Computed values

With bond-order (force field), we obtain for ordered CdSe0.25Te0.75 (Pm) (biaxially strained by -0.5% in the (001) plane) a V/N of 32.1 Å^3/atom. Calculations on Er2AsO2 (I4/mmm) with SevenNet-l3i5 (machine-learned potential) yield a V/N of 17.7 Å^3/atom. Calculations on ordered Al1.5Ga0.5Se3 (Cm) with PBEsol yield a V/N of 27.3 Å^3/atom. As measured, unstrained MoS2 (R3m) has a volume of 17.61 Å³/atom (diffraction). With r²SCAN+D3(BJ), we obtain for 3R-MoS2 (R3m) (+1.5% uniaxial strain along [11-20]) a V/N of 17.9 Å^3/atom.